DFT results

crystal	space group	case	measured	theory	remark	volume per atom [Å3/atom]
SnSi<sub>6</sub>C<sub>7</sub>	#160	-	-	r2SCAN	-	11.1
AlGa<sub>3</sub>Sb<sub>4</sub>	#215	-	-	PET-OMAD-S (machine-learned potential)	-	28.7
Cu2CoSiS4	I-42m	-	volume 17.87 Å³/atom (diffraction)	HSE06	not the ground state	18.1
HfMo2Si2C5	P3m1	-	-	MACE-MPA-0 (machine-learned potential)	-	12.6
ZnLaCa	#107	-	-	rMS-RPBEl	-	31.4
HfNiP	P63/mmc	-	-	SCAN	-	14.1
TaZrB<sub>4</sub>	#71	-	-	optB88-vdW	-	9.8
GaInN<sub>2</sub>	#8	-	-	r2SCAN	-	13.4
In<sub>5</sub>Ag	#189	-	-	HSE06	doubtful: it relaxed to a cell whose proportions differ from the given one's by over 8%	25.1
NiAu<sub>2</sub>Sr<sub>2</sub>O<sub>2</sub>Se<sub>2</sub>	#139	-	-	PET-OMat-S (machine-learned potential)	-	18.4
HfCu2	P6/mmm	-	-	r2SCAN+SOC	-	14.8
ScIn2AlN4	Amm2	-	-	PBEsol	-	13.8
Ga<sub>2</sub>Te<sub>5</sub>	#87	-	-	r2SCAN	-	32.8
PtSn<sub>3</sub>S<sub>4</sub>Se<sub>2</sub>Te<sub>2</sub>	#1	-	-	LDA	-	23.4
AlCuTe<sub>2</sub>	#166	-	-	LDA	-	21.1
Al<sub>4</sub>GaP<sub>2</sub>As<sub>3</sub>	#119	-1.5% [110] uniaxial strain	-	rev-vdW-DF2	-	22.1
Tl3TaS4	I-43m	-	volume 28.20 Å³/atom (diffraction)	PET-OMat-S (machine-learned potential)	-	30.2
PbTiO3	Imma	-	PbTiO3 (P4mm): volume 12.67 Å³/atom (158 K, diffraction)	PBEsol	-	13.1
WNbTa<sub>2</sub>O<sub>6</sub>	#146	-	-	TM	-	11.3
Ga4Te3Se3	P1	-	-	HSE06	-	29.1
Li<sub>10</sub>N<sub>3</sub>Br	#187	-	-	PBEsol+D3(BJ)	-	12.5
Mg<sub>3</sub>CaSe<sub>4</sub>	#8	under 1 GPa	-	LDA	-	24.7
La3Sb2Te	P-3m1	-	-	PET-OMat-S (machine-learned potential)	-	34.8
3C-Ag	-	-2% [110] uniaxial strain	unstrained Ag (Fm-3m): volume 17.05 Å³/atom (293 K, diffraction)	WC	-	16.8